How well do first-principles methods describe cubic BaZrO3 (Pm-3m)?

Debye temperature
- calculated, PBEsol: 534.7 K
- calculated, optB88-vdW: 534.6 K
- calculated, PBE: 522.3 K
- calculated, LDA: 549 K
- calculated, rigid-ion Morse (force field): 552.2 K
- calculated, r2SCAN, from the elastic constants: 541 K
- calculated, MACE-MPA-0 (machine-learned potential): 503.6 K
- calculated, HSE06: 544.5 K
- calculated, BLYP: 509.3 K
- calculated, r2SCAN: 542.6 K
- calculated, PET-MAD-S 1.6 (machine-learned potential): 537.1 K
- calculated, PET-OMat-S (machine-learned potential): 518.8 K
- calculated, WC: 541.4 K
- calculated, CHGNet 0.3.0 (machine-learned potential): 454.9 K
- lab: 544 K (from elastic constants, ultrasonic pulse echo)

Poisson's ratio
- calculated, PBEsol: 0.249
- calculated, HSE06: 0.244
- calculated, vdW-DF-cx: 0.246
- calculated, r2SCAN+D4: 0.244
- calculated, PBE: 0.243
- calculated, PBE+D3: 0.245
- calculated, LDA: 0.252
- calculated, BEEF-vdW: 0.239
- calculated, BLYP: 0.243
- calculated, PBE0: 0.244
- calculated, r2SCAN0: 0.244
- calculated, r2SCAN: 0.244
- calculated, PET-MAD-S 1.6 (machine-learned potential): 0.233
- calculated, B3LYP: 0.243
- lab: 0.237 (polycrystal, 96% dense, 298 K)
- lab: 0.31

Volume
- calculated, MACE-MPA-0 (a learned potential that was trained on PBE), at its own relaxed structure and not DFT's: 15.42 Å³/atom
- calculated, PBEsol: 14.63 Å³/atom
- calculated, r2SCAN: 14.87 Å³/atom
- calculated, PBEsol+U: 14.61 Å³/atom
- calculated, PET-MAD-S 1.6 (machine-learned potential): 14.84 Å³/atom
- calculated, MS2: 14.8 Å³/atom
- calculated, SCAN+rVV10: 14.75 Å³/atom
- calculated, HSE12: 14.66 Å³/atom
- calculated, WC: 14.68 Å³/atom
- calculated, SevenNet-l3i5+D3(BJ) (machine-learned potential): 15.16 Å³/atom
- calculated, HSE06: 14.74 Å³/atom
- calculated, PW91: 15.11 Å³/atom
- calculated, CHGNet 0.3.0 (machine-learned potential): 15.4 Å³/atom
- calculated, vdW-DF2: 15.8 Å³/atom
- lab: 14.73 Å³/atom (diffraction)